1. Pb4Cd3Te2SSe4 (Cm, No. 8): MS-B86bl (remark: doubtful: the gap is so narrow that the bands may be inverted) m_e* 0.24 m₀
2. Y2RuPt3Ga4 (P-4m2, No. 115): optB88-vdW DOS near E_F (about ±0.4 eV) 0.515 states/eV per atom
3. Na4CdAs2 (R-3m, No. 166), neutral point defect V_Na (10-fold site), 28-atom simulation cell: r2SCAN meta-GGA (remark: doubtful) total magnetization of the cell 0.234 Bohr magnetons, largest single-site spin moment (m_max) 0.022 Bohr magnetons
4. ordered AlP0.6As0.4, slab model of the (010) surface, thickness ≈ 8 Å, indexed as {110} in the underlying cubic cell, N substituted for the outermost As: HISS computed E_g (direct) 2.489 eV
5. Sn (Pa-3, No. 205), (110) face, film thickness 4.2 Å: HSE06 hybrid DFT computed band gap 0.00 eV [measured: bulk Sn (α (gray tin), Fd-3m): band gap 0.0 eV (zero-gap)]
6. MgLa14Bi (P4/mmm, No. 123), neutral point defect Mg_La (site 5 of 5), 32-atom simulation cell: HISS (remark: doubtful: the cells may differ in a second way, such as a distortion that only some of them made, so their differences needn't come from the stated change) DOS near E_F (about ±0.4 eV) 1.027 states/eV per atom
7. NiMoO4 (Cmcm, No. 63): GGA-PBEsol hole effective mass (harmonic mean over directions) 1.595 m₀, Voigt–Reuss–Hill shear modulus 44.69 GPa, aggregate Young's modulus Y (VRH) 111.8 GPa, largest single-site spin moment (m_max) 1.524 Bohr magnetons, ν_H 0.250, v_L (polycrystal) 5.212 km/s [measured: NiMoO4 (C2/m): ordered moment 1.62 μB (for Ni, 1.5 K, neutron powder diffraction)]
8. KRhSe2 (R3m, No. 160), (11-20) face, film thickness 7.7 Å: HSE06 hybrid DFT ionization potential 4.11 eV